We ran DFT (r2SCAN) on P substituting for Se in BeZn3Se4 (space group P-43m) (1 in 16) and found that its lattice constant a is 5.524 Å, its average distance from the dopant site to its 4 nearest neighbors is 2.264 Å and its change in cell volume per atom is -0.861 %.
We ran DFT (r2SCAN) on Sb replacing Bi ($\mathrm{Sb_{Bi}}$) (site 2 of 2) in CaBi$_2$HfO$_6$ (space group R3) (substitution level 1/6) and found that its lattice constant a is 5.931 Å, its lattice constant c is 14.85 Å, its average distance from the dopant site to its 6 nearest neighbors is 2.406 Å and its change in cell volume per atom is 1.231 %.
When CdGa$_6$N$_2$P$_5$ (space group C2) (well-separated dopants) is calculated with DFT (r2SCAN), the lattice constant a is 5.196 Å, the b lattice parameter is 37.18 Å, the lattice constant c is 5.197 Å and the minimum Cd–Cd separation is 6.053 Å.
When silica (space group Ibam) is calculated with DFT (r2SCAN), the lattice constant a is 4.838 Å, the b lattice parameter is 10.76 Å and the lattice constant c is 8.932 Å.
We ran DFT (r2SCAN) on TaIrZn$_2$ (space group F$\bar{4}$3m) and found that its lattice constant a is 6.182 Å, its volumetric mass density is 14.17 g/cm3, its mean NN distance is 2.677 Å and its minimum interatomic distance is 2.677 Å.
In the lab, KPb2C2O6F (P63/mmc) shows a = 5.3, c = 13.93 Å (296 K, diffraction) and a density of 5.807 g/cm³ (X-ray density). When KPb2C2O6F (space group P63/mmc) is calculated with HSE06+D3, the lattice constant a is 5.296 Å, the lattice constant c is 14.08 Å, the volumetric mass density is 5.755 g/cm3, the mean NN distance is 1.664 Å and the average layer spacing d$_{avg}$ is 7.039 Å.
When Zr replacing Ta ($\mathrm{Zr_{Ta}}$) (site 2 of 2) in orthorhombic tantalum(V) nitride (substitution level 1/18) is calculated with DFT (r2SCAN), the lattice constant a is 3.883 Å, the b lattice parameter is 10.30 Å, the lattice constant c is 10.31 Å, the average distance from the dopant site to its 6 nearest neighbors is 2.172 Å and the change in cell volume per atom is 0.790 %.
When Ga replacing Sn ($\mathrm{Ga_{Sn}}$) in NpIrSn (space group P$\bar{6}$2m) (16.7% Ga doping) is calculated with DFT (PBEsol), the lattice constant a is 7.219 Å, the lattice constant c is 3.984 Å, the average distance from the dopant site to its 4 nearest neighbors is 2.657 Å and the change in cell volume per atom is -1.772 %.
When TaCo (space group P6$_3$/mmc) is calculated with DFT (r2SCAN), the lattice constant a is 4.981 Å, the lattice constant c is 7.731 Å, the volumetric mass density is 14.39 g/cm3, the mean NN distance is 2.502 Å and the minimum interatomic distance is 2.328 Å.
When La$_2$Pt$_3$Zn$_2$ (space group P2$_1$/m) is calculated with DFT (PBEsol), the lattice constant a is 4.126 Å, the b lattice parameter is 7.364 Å and the lattice constant c is 9.614 Å.
When Sn replacing Al ($\mathrm{Sn_{Al}}$) (4-fold site) in Sr$_3$Pd$_2$Al$_9$ (space group Immm) (5.56% Sn doping) is calculated with DFT (r2SCAN), the lattice constant a is 4.454 Å, the b lattice parameter is 10.47 Å, the lattice constant c is 12.88 Å, the average distance from the dopant site to its 4 nearest neighbors is 2.822 Å and the change in cell volume per atom is 1.677 %.
When Ge4Bi3InTe10 (space group Pm) is calculated with r2SCAN+rVV10, the lattice constant a is 7.362 Å, the b lattice parameter is 4.235 Å and the lattice constant c is 17.79 Å.
We ran DFT (r2SCAN) on Ir replacing Mo ($\mathrm{Ir_{Mo}}$) in wolframite-type nickel molybdate (space group P2/c) (substitution level 1/4) (remark: not the ground state) and found that its lattice constant a is 4.522 Å, its b lattice parameter is 5.609 Å, its lattice constant c is 4.901 Å, its average distance from the dopant site to its 6 nearest neighbors is 1.944 Å and its change in cell volume per atom is -1.222 %.
When Pt$_3$Au (space group Pmmm) is calculated with DFT (r2SCAN), the lattice constant a is 2.815 Å, the b lattice parameter is 4.000 Å, the lattice constant c is 5.617 Å, the volumetric mass density is 20.54 g/cm3, the mean NN distance is 2.767 Å and the minimum interatomic distance is 2.730 Å.
When As replacing Ge ($\mathrm{As_{Ge}}$) in Ca$_3$IrIn$_3$Ge$_2$ (space group P31m) (substitution level 1/6) is calculated with DFT (r2SCAN), the lattice constant a is 7.375 Å, the lattice constant c is 4.353 Å, the average distance from the dopant site to its 9 nearest neighbors is 3.038 Å and the change in cell volume per atom is 0.097 %.
We ran hybrid DFT (HSE06) on Cd replacing Au ($\mathrm{Cd_{Au}}$) in rubidium tetrachloroaurate (space group C2/c) (substitution level 1/6) and found that its lattice constant a is 12.81 Å, its b lattice parameter is 6.005 Å, its lattice constant c is 10.21 Å, its average distance from the dopant site to its 4 nearest neighbors is 2.429 Å and its change in cell volume per atom is 0.069 %.
When Ru$_3$Ir$_2$NiAl$_2$ (space group P4/mmm) is calculated with DFT (r2SCAN), the lattice constant a is 2.742 Å, the lattice constant c is 14.05 Å, the volumetric mass density is 12.57 g/cm3, the mean NN distance is 2.590 Å and the minimum interatomic distance is 2.485 Å.
We ran DFT (r2SCAN) on chromium phosphide (space group P$\bar{6}$m2) and found that its lattice constant a is 3.067 Å and its lattice constant c is 2.978 Å.
We ran DFT (r2SCAN) on Al replacing Cr ($\mathrm{Al_{Cr}}$) in Cr$_2$MoVN$_4$ (space group P$\bar{6}$m2) (12.5% Al doping) (remark: doubtful: the cells may be in different spin or electronic states, so their differences needn't come from the stated change) and found that its lattice constant a is 2.843 Å, its lattice constant c is 10.43 Å, its average distance from the dopant site to its 6 nearest neighbors is 2.038 Å and its change in cell volume per atom is 5.035 %.
We ran DFT (r2SCAN) on Sn substituting for Ir in B2 IrAl (space group Pm-3m) (1 in 16) and found that its lattice constant a is 3.017 Å, its average distance from the dopant site to its 8 nearest neighbors is 2.718 Å and its change in cell volume per atom is 2.399 %.
When Se replacing S ($\mathrm{Se_{S}}$) (site 4 of 4) in Nb$_6$InS$_8$ (space group P3) (12.5% Se doping) is calculated with DFT (PBEsol), the lattice constant a is 9.596 Å, the lattice constant c is 3.348 Å, the average distance from the dopant site to its 4 nearest neighbors is 2.617 Å and the change in cell volume per atom is 1.180 %.
We ran hybrid DFT (HSE06) on Mg$_2$Ni$_3$O$_8$ (space group C2/m) and found that its lattice constant a is 9.910 Å, its b lattice parameter is 5.558 Å and its lattice constant c is 4.729 Å.
We ran DFT (r2SCAN) on Al substituting for Ga in orthorhombic LaGaO3 (space group Pnma) (1 in 8) and found that its lattice constant a is 5.479 Å, its b lattice parameter is 7.751 Å, its lattice constant c is 5.510 Å, its average distance from the dopant site to its 6 nearest neighbors is 1.922 Å and its change in cell volume per atom is -1.050 %.
When a (110)-cut slab of HfPtNiIn (film thickness ~9 Å) is calculated with DFT (PBEsol), the lattice constant a is 4.521 Å, the b lattice parameter is 6.394 Å, the mean NN distance is 2.644 Å and the thickness excluding van der Waals radii is 7.209 Å.